PET-OMAD-S (machine-learned potential) run on AlYO3 (P3m1) (remark: without LO-TO splitting) finished: maximum zone-center phonon frequency (no LO-TO splitting) = 726 cm^-1
PBEsol run on Ti3Al (P63/mmc), at 1.5 GPa finished: lattice parameter a = 5.658 Å, c-axis lattice parameter = 4.588 Å, mass per unit volume = 4.453 g/cc, mean NN distance = 2.779 Å, minimum distance from Ti to its nearest neighbors = 2.773 Å, longest Ti–neighbour distance in the first coordination sphere = 2.885 Å; vs lab value: Ti3Al (Ni3Sn type, P63/mmc) at ambient pressure: a = 5.73 Å; Ti3Al (P63/mmc) at ambient pressure: density 4.216 g/cm³ (X-ray density)
PBEsol run on rock-salt SrS (Fm-3m), uniaxial strain ε = +1% along [001] finished: bulk elastic modulus = 52 GPa; vs lab value: unstrained SrS (Fm-3m): bulk modulus 58 GPa (powder)
PBEsol run on SrHgO2 (R-3m) finished: bulk elastic modulus = 62 GPa